Within SCAN, cubic ZrTaRu₂ [No. 225] is found to have a density of states within about 0.2 eV of the Fermi level of 0.859 states/eV per atom and a mean Fermi velocity of 3.861 10⁵ m/s. orthorhombic CdSnPAs [No. 24] (-1% biaxial strain in the (100) plane) was studied in PBEsol (remark: without LO-TO splitting), where its highest zone-center phonon equals 321 cm-1. Within r²SCAN, hexagonal Ba₃Si₅ [No. 189] is found to have a volume of 28.7 Å³/atom. B4N2PAs [P3m1] (+2.25% shear strain between [11-20] and [0001]) was studied in GFN1-xTB (tight binding) (remark: without LO-TO splitting), where its highest zone-center phonon equals 965 cm-1. Within HSE12s, cubic FeSi [No. 221] (+1% biaxial strain in the (110) plane) is found to have a volume of 9.9 Å³/atom. Li2YSbSe4 [P2/m] was studied in PBEsol, where its mean electronic relative permittivity equals 10.03 and its long-wavelength refractive index (mean over directions) equals 3.167. Within r²SCAN, In3GaN3Sb [Cm] is found to have a mean distance from N to its 4 nearest neighbours of 2.194 Å. orthorhombic ZnGa₃Y₄ [No. 44] was studied in HSE06, where its density of states within about 0.2 eV of the Fermi level equals 0.566 states/eV per atom. Within HISS, monoclinic Ga₂Al₄N₃As₃ [No. 8] (-0.8% uniaxial strain along [100]) (remark: doubtful) is found to have a calculated band gap of 0.56 eV. Within HSE06+D3(BJ), rhombohedral Sc₂GeTe₄ [No. 166] is found to have a formation energy of -0.36 eV/atom. Within HSE12, tetragonal Fe₂CoSi [No. 119] is found to have a magnetic moment of 1.75 μB/atom. Measurements on Fe2CoSi (F-43m) find a saturation moment per atom of 1.3 μB (polycrystal, 1.8 K, SQUID magnetometry). rhombohedral BaMgTe₂ [No. 160] was studied in r²SCAN, where its lowest optical phonon at the zone centre (negative if imaginary) equals 71.69 cm⁻¹, its mean lattice thermal conductivity at 300 K equals 1.450 W/(m K), its lattice thermal conductivity across the c axis at 300 K equals 1.280 W/(m K), its lattice thermal conductivity along the c axis at 300 K equals 1.790 W/(m K) and its mean lattice thermal conductivity at 300 K with a single isotope of each element equals 1.459 W/(m K).